First-principles data

AlAsIn2P2 (space group I-4m2, No. 119) by LDA (VWN) -> calculated smallest valence-to-conduction band gap at the same k-point 0.729 eV
ordered Mg0.5Zn0.5Se (space group R-3m, No. 166) by GW (G0W0@PBEsol) -> calculated smallest valence-to-conduction band gap at the same k-point 1.537 eV
ordered Cd0.75Mg0.25S (space group P-4m2, No. 115) by r²SCAN+D3(BJ) -> calculated smallest valence-to-conduction band gap at the same k-point 2.034 eV
AsB2N (space group P-4m2, No. 115), biaxially strained by +2% in the (001) plane by r²SCAN+rVV10 -> calculated smallest valence-to-conduction band gap at the same k-point 0.165 eV
C (space group Fd-3m), +0.8% uniaxial strain along [001] by RPBE -> calculated smallest valence-to-conduction band gap at the same k-point 5.444 eV [experiment: unstrained C (diamond, Fd-3m): smallest direct gap 7.3 eV (Γ25'v to Γ15c)]
half-Heusler ScNiSb (space group F-43m) by HSE06 -> calculated smallest valence-to-conduction band gap at the same k-point 1.618 eV
rock salt ClRb (space group Fm-3m, No. 225) by HSE06@PBE -> calculated smallest valence-to-conduction band gap at the same k-point 6.337 eV [experiment: band gap 8.2 eV (NaCl type)]
ordered Sc0.5Ga0.5N (space group R3m, No. 160), fixed ScInN2 cell by rSCAN -> calculated smallest valence-to-conduction band gap at the same k-point 1.861 eV
wurtzite BeO, pressurized to 12 GPa by LDA -> calculated smallest valence-to-conduction band gap at the same k-point 8.572 eV [experiment: BeO (P63mc) at ambient pressure: band gap 10.6 eV]
elpasolite Cl6Cs2NaY by r2SCAN -> calculated smallest valence-to-conduction band gap at the same k-point 5.652 eV
HfNiGe (space group F-43m), on the lattice of HfNiSn by HSE06 -> calculated smallest valence-to-conduction band gap at the same k-point 1.683 eV, maximum site-projected spin moment 0.000 μB
c-BP, pressurized to 4 GPa by GW (G0W0@PBE) -> calculated smallest valence-to-conduction band gap at the same k-point 4.311 eV [experiment: BP (F-43m): smallest direct gap 4.25 eV (film, photo- and electroreflectance)]